When NbPtCu4 (space group F-43m) ((110) plane strained biaxially by -1.6%) is calculated with HSE06, the volume per atom is 12.8 Å³/atom.
We ran PBEsol on Al5P3NSb (space group R3m) and found that its volume per atom is 19.7 Å³/atom.
When TaIr3 (Pm-3m) at ambient pressure is measured, the volume is 14.70 Å³/atom (diffraction). We ran vdW-DF-cx on L12 TaIr3 (space group Pm-3m) (under 2 GPa pressure) and found that its volume per atom is 14.7 Å³/atom.
We ran SOGGA on WMoRu2 (space group P4/mmm) and found that its volume per atom is 14.4 Å³/atom.
When LaZrB4 (space group P6/mmm) is calculated with PET-OMAD-S (machine-learned potential), the volume per atom is 11.6 Å³/atom.
We ran GFN1-xTB (tight binding) on Ga2Al3P4As (space group Imm2) and found that its volume per atom is 21.8 Å³/atom.
We ran HSE06 on BaLaPd2P2 (space group P-3m1) and found that its volume per atom is 22.6 Å³/atom.
We ran revTPSS on Hf4N (space group Pm-3m) (-1.5% strain applied along the [001] axis) and found that its volume per atom is 17.7 Å³/atom.